With DFT-PBEsol, we obtain for ordered Ga₀.₅Al₀.₂₅In₀.₂₅As₀.₇₅Sb₀.₂₅ in Cm, monoclinic (remark: without LO-TO splitting) an ω_max(Γ) of 352 cm-1.
Calculations on Sn₂ZrS₄Se₂ in P3m1, trigonal (at 2 GPa) with r²SCAN+D3(BJ) (remark: without LO-TO splitting) yield an ω_max(Γ) of 358 cm-1.
Calculations on Sr4GeS5 in I4 (at 2 GPa) with DFT-HSE06 (remark: without LO-TO splitting) yield an ω_max(Γ) of 273 cm-1.
Calculations on In4GaAs3Sb2 in R3m (at 3 GPa) with DFT-r2SCAN (remark: without LO-TO splitting) yield an ω_max(Γ) of 234 cm-1.
With HSE06+D3, we obtain for ZnAsS₃ in C2/m, monoclinic (+1.5% biaxial strain in the (001) plane) (remark: without LO-TO splitting) an ω_max(Γ) of 434 cm-1.
With DFT-PBEsol, we obtain for RhFeBaP₂ in I4̄m2, tetragonal (+0.5% uniaxial strain along [001]) (remark: without LO-TO splitting) an ω_max(Γ) of 405 cm-1.
Calculations on MgRh2NiC in P4/mmm with DFT-HSE06 (remark: without LO-TO splitting) yield an ω_max(Γ) of 482 cm-1.
Calculations on Ag₄PdCa in F4̄3m, cubic (+1% biaxial strain in the (111) plane) with DFT-r2SCAN (remark: without LO-TO splitting) yield an ω_max(Γ) of 251 cm-1.
With DFT-PBEsol, we obtain for GeSi4 in I-4m2 (at 1 GPa) (remark: without LO-TO splitting) an ω_max(Γ) of 499 cm-1.
Calculations on RuAsTe in P2₁/c, monoclinic with DFT-r2SCAN (remark: without LO-TO splitting) yield an ω_max(Γ) of 264 cm-1.
Calculations on β-SnWO₄ with DFT-r2SCAN (remark: without LO-TO splitting) yield an ω_max(Γ) of 973 cm-1. Experiment gives it a highest zone-centre phonon of 955.8 cm⁻¹ (Raman and infrared spectroscopy).
Calculations on Al₂ZnNiSr in I4mm, tetragonal (on the lattice of SrPtZnAl2) with HSEsol (remark: without LO-TO splitting) yield an ω_max(Γ) of 275 cm-1.
Calculations on AlGa₃In₂As₆ in P4̄m2, tetragonal with DFT-r2SCAN (remark: without LO-TO splitting) yield an ω_max(Γ) of 372 cm-1.
With PET-MAD-S 1.6 (machine-learned potential), we obtain for cassiterite (stannic oxide) (-0.75% biaxial strain in the (100) plane) (remark: without LO-TO splitting) an ω_max(Γ) of 763 cm-1. Measurements on unstrained SnO2 (rutile, P42/mnm) find a highest zone-centre phonon of 782 cm⁻¹ (single crystal, B2g, Raman active).
Calculations on ordered InP₀.₂₅As₀.₂₅Sb₀.₅ in R3m, rhombohedral with DFT-PBEsol (remark: without LO-TO splitting) yield an ω_max(Γ) of 293 cm-1.
Calculations on SnCuNiRh in F4̄3m, cubic with PET-OMat-S (machine-learned potential) (remark: without LO-TO splitting) yield an ω_max(Γ) of 208 cm-1.
With SevenNet-0 (machine-learned potential), we obtain for ordered Hg₀.₈Zn₀.₂S in I4̄m2, tetragonal (remark: without LO-TO splitting) an ω_max(Γ) of 265 cm-1.
With DFT-r2SCAN, we obtain for AlCd₂PN₄ in Pmn2₁, orthorhombic (remark: without LO-TO splitting) an ω_max(Γ) of 961 cm-1.
With DFT-PBEsol, we obtain for SnGeN2 in P63/mmc (remark: without LO-TO splitting) an ω_max(Γ) of 721 cm-1.
Calculations on Ga3B2P5 in Imm2 with DFT-PBEsol (remark: without LO-TO splitting) yield an ω_max(Γ) of 700 cm-1.
Calculations on Ga₃PtTa₂ in R3̄m, rhombohedral (on the lattice of Ta2PtCu3) with PET-OMat-S (machine-learned potential) (remark: without LO-TO splitting) yield an ω_max(Γ) of 399 cm-1.
With PET-MAD-S 1.6 (machine-learned potential), we obtain for In4Sb3Bi in Amm2 (remark: without LO-TO splitting) an ω_max(Γ) of 172 cm-1.
Calculations on NbLaMg₂O₆ in R3, rhombohedral with DFT-r2SCAN (remark: without LO-TO splitting) yield an ω_max(Γ) of 708 cm-1.
Calculations on In4AlPAs4 in Imm2 with DFT-r2SCAN (remark: without LO-TO splitting) yield an ω_max(Γ) of 353 cm-1.
Calculations on Pt₃W in P6₃/mmc, hexagonal with PET-OMat-S (machine-learned potential) (remark: without LO-TO splitting) yield an ω_max(Γ) of 180 cm-1.
Calculations on β1-Cu3Al in Fm-3m (+2% biaxial strain in the (111) plane) with PET-OMat-S (machine-learned potential) (remark: without LO-TO splitting) yield an ω_max(Γ) of 291 cm-1.
Calculations on TiCu2Ga in F-43m with DFT-PBEsol (remark: without LO-TO splitting) yield an ω_max(Γ) of 280 cm-1.
With r²SCAN+D3(BJ), we obtain for Mo₂PtSnS₈ in P6̄m2, hexagonal (remark: without LO-TO splitting) an ω_max(Γ) of 443 cm-1.
With PET-OMAD-S (machine-learned potential), we obtain for SbTe₅ in P2/m, monoclinic (+1% biaxial strain in the (001) plane) (remark: without LO-TO splitting) an ω_max(Γ) of 135 cm-1.
With rVV10, we obtain for ordered MoS₀.₅Se₀.₅Te in Pm, monoclinic (remark: without LO-TO splitting) an ω_max(Γ) of 390 cm-1.
With DFT-r2SCAN, we obtain for M'-type yttrium orthotantalate (+1.5% shear strain between [010] and [100]) (remark: without LO-TO splitting) an ω_max(Γ) of 816 cm-1. Experiment gives unstrained YTaO4 (M' (modified monoclinic), P2/c) a highest zone-centre phonon of 818 cm⁻¹ (powder, Raman-active modes only, Raman spectroscopy).
Calculations on Au2Cu2SnSb in I4mm with SevenNet-l3i5 (machine-learned potential) (remark: without LO-TO splitting) yield an ω_max(Γ) of 152 cm-1.